First-principles data

Q: What does r2SCAN+rVV10 give for MgLu2TiO6 in R-3?
A: The theoretical E_gap is 3.78 eV.

Task: estimate the LDA (VWN) result for Au2AgAl in P4/mmm (remark: doubtful).
Answer: Fermi velocity averaged over the Fermi surface 9.715 10⁵ m/s

Task: estimate the HISS result for the (001) Fr5HF4 surface in I4/m (6.1 Å film).
Answer: theoretical E_gap 3.58 eV

Q: What does DFT-r2SCAN give for the (100) Mg2InBi surface in Pmmn (13.3 Å film) (remark: doubtful: the cells may differ in a second way, such as a distortion that only some of them made, so their differences needn't come from the stated change)?
A: The E_surf is 0.29 J/m2.

Task: estimate the HSE12s result for a neutral niobium-on-titanium antisite defect in Ti4Nb4Rh in I4/mmm (27-atom cell).
Answer: density of states N(E) averaged over approximately EF ± 0.4 eV 1.094 states/eV per atom

Task: estimate the rSCAN result for the (010) Pb3SeTe2 surface in Pmmn (6.4 Å film).
Answer: CBM depth below vacuum 3.17 eV

Task: estimate the DFT-PBEsol result for the (100) ordered Cd0.2Zn0.8S0.4Se0.6 surface in Imm2 (5.9 Å film).
Answer: CBM depth below vacuum 3.82 eV

In experiments on Ni3Fe (Pm-3m), the ordered moment is 2.75 μB (for Fe, neutron diffraction).
Q: What does r2SCAN+rVV10 give for Ni3Fe in P4/nmm?
A: The density of states N(E) averaged over approximately EF ± 0.2 eV is 1.032 states/eV per atom, the spin polarisation in the vicinity of the Fermi level is -71.55 % and the maximum atom-resolved spin moment is 2.884 μB.

Task: estimate the SevenNet-0 (machine-learned potential) result for the (110) V5MnFe4 surface in P4/mmm (8.0 Å film).
Answer: E_surf 2.00 J/m2

Q: What does DFT-HSE06 give for the (100) surface of Cs2SnCl4Br2 in I4/mmm (15.0 Å film)?
A: The E_surf is 0.08 J/m2.

Q: What does DFT-r2SCAN give for Zn substituting for Ni in TiNiAl5 in P4/mmm (1 in 4)?
A: The lattice constant a is 4.073 angstrom, the unit-cell edge length c is 6.528 angstrom, the average bond length at the dopant site (8 nearest neighbors) is 2.505 angstrom and the ΔV_atom/V_atom is 1.724 %.

Q: What does DFT-r2SCAN give for BaScCuTe3 in P21/m?
A: The hole eff. mass (directional harmonic avg.) is 0.472 mₑ.